Mg7Be8InS16 (No. 1) by r2SCANh → calculated band gap with SOC 1.47 eV, mass per unit volume 2.46 g cm⁻³, energy above the convex hull of competing phases 100 meV/atom
Y2Si4N7 (P1) by HSE06 → calculated band gap with SOC 1.77 eV
Ca4Bi6O13 (No. 38) by HSE06 → calculated band gap with SOC 2.87 eV, mass per unit volume 7.15 g cm⁻³, energy above the convex hull of competing phases 12 meV/atom [lab value: band gap = 2.82 eV (powder, diffuse reflectance)]
LiBiO3 (C2/m) by HSE06 → calculated band gap with SOC 2.78 eV, energy above the convex hull of competing phases 35 meV/atom [lab value: LiBiO3 (Pccn): optical gap = 1.8 eV (diffuse reflectance)]
Hf31RuO64 (No. 1) by HSE06 → calculated band gap with SOC 2.41 eV
Ba7YF17 (No. 216) by HSE06 → calculated band gap with SOC 8.22 eV
RhTa7Nb7ReO40 (No. 1) by r2SCANh → calculated band gap with SOC 2.22 eV, mass per unit volume 4.81 g cm⁻³, energy above the convex hull of competing phases 97 meV/atom
Gd15CuSi8O40 (No. 1) by HSE06 → calculated band gap with SOC 2.17 eV
LiCuZn4In2Te8 (P-42m) by HSE06 → calculated band gap with SOC 1.54 eV
Mg31TiIrV15O72 (P3) by HSE06 → calculated band gap with SOC 1.84 eV
LiTlMg2Zn4S8 (No. 81) by HSE06 → calculated band gap with SOC 2.61 eV
In7Ga8Al16IrO48 (No. 3) by HSE06 → calculated band gap with SOC 2.32 eV, mass per unit volume 4.96 g cm⁻³, energy above the convex hull of competing phases 111 meV/atom
AlTi4Ge2AsO16 (No. 51) by HSE06 → calculated band gap with SOC 2.79 eV
Sr7Sn23Sb2O32 (No. 1) by HSE06 → calculated band gap with SOC 0.65 eV, mass per unit volume 5.61 g cm⁻³, energy above the convex hull of competing phases 118 meV/atom
YRh3O6 (No. 19) by HSE06 → calculated band gap with SOC 2.74 eV
Mg7Cd8SnSi16P32 (No. 3) by HSEsol → calculated band gap with SOC 0.56 eV, mass per unit volume 3.30 g cm⁻³, energy above the convex hull of competing phases 23 meV/atom
Ca8HgGe15O40 (Cm) by HSEsol → calculated band gap with SOC 2.97 eV, mass per unit volume 5.43 g cm⁻³, energy above the convex hull of competing phases 27 meV/atom
Ba5Fe5In2(SO4)12 (No. 2) by r2SCAN+U → calculated band gap with SOC 2.82 eV
Sr19In2Sn19O40 (No. 5) by HSE06+D3 → calculated band gap with SOC 0.43 eV, mass per unit volume 5.06 g cm⁻³, energy above the convex hull of competing phases 236 meV/atom
InGa5Al2N8 (No. 119) by HSE06 → calculated band gap with SOC 3.02 eV
YIn7O12 (No. 148) by HSE06 → calculated band gap with SOC 2.97 eV
Sr15LaTi7IrO32 (No. 6) by r2SCANh → calculated band gap with SOC 1.92 eV, mass per unit volume 5.46 g cm⁻³, energy above the convex hull of competing phases -2 meV/atom
KNbW6S14 (No. 174) by HSE06 → calculated band gap with SOC 1.99 eV
Y11Al23Ge2N36 (P1) by r2SCANh → calculated band gap with SOC 2.37 eV, mass per unit volume 4.20 g cm⁻³, energy above the convex hull of competing phases 118 meV/atom